r2SCAN-L run on VCo in P4/nmm finished: net magnetic moment = 0.49 μB per atom
DFT (PBEsol) run on manganese aluminum germanide in Pmmn, spins up-down-up-down finished: net magnetic moment = 0.00 μB per atom [observed: MnAlGe (Cu2Sb type, P4/nmm): saturation moment per atom 0.567 μB (spontaneous moment)]
LDA+U run on cobalt dichloride in P-3m1 finished: net magnetic moment = 1.00 μB per atom
PBEsol+SOC run on Co4RhNi in P-6m2 finished: net magnetic moment = 1.31 μB per atom
SOGGA11 run on Ru3CoAgAl4 in Fmm2 finished: net magnetic moment = 0.23 μB per atom
PBEsol+SOC run on MnRhNiGa in Pmmm finished: net magnetic moment = 1.11 μB per atom
DFT (LDA) run on L12 PtNi3 in Pm-3m, +1.2% shear strain between [110] and [001] finished: net magnetic moment = 0.54 μB per atom [observed: unstrained PtNi3 (Cu3Au type, Pm-3m): saturation moment per atom 0.415 μB (0 K, ordered state)]
mBEEF run on UAsSe in P4/nmm finished: net magnetic moment = 0.87 μB per atom [observed: saturation moment per atom 0.43 μB (4.2 K, spontaneous moment from easy-axis magnetisation)]
DFT (r2SCAN) run on CrPd5Te in P4/mmm, at 16 GPa finished: net magnetic moment = 0.00 μB per atom
hybrid DFT (HSE06) run on VHfS4 in I-4 finished: net magnetic moment = 0.17 μB per atom
DFT (PBEsol) run on LuFeNSe in P4/mmm (remark: not the ground state) finished: net magnetic moment = 0.77 μB per atom
AM05 run on RbNaLiNiO2 in I-4m2, on the lattice of KNaLiNiO2 finished: net magnetic moment = 0.17 μB per atom